Experimentally, KCuSe (P63/mmc) has a volume of 24.06 Å³/atom (diffraction). r2SCAN+rVV10 gives KCuSe (R-3c) an atomic volume of 28.3 Å3/atom.
PBEsol gives V3WMn8Al2Si2 (P4/mmm) an atomic volume of 11.6 Å3/atom.
r2SCAN+U predicts that CoFe2O2F4 (P4_2/mnm) has an atomic volume of 11.2 Å3/atom.
r2SCAN gives Ni3Hg2S2 (R-3m) an atomic volume of 16.6 Å3/atom.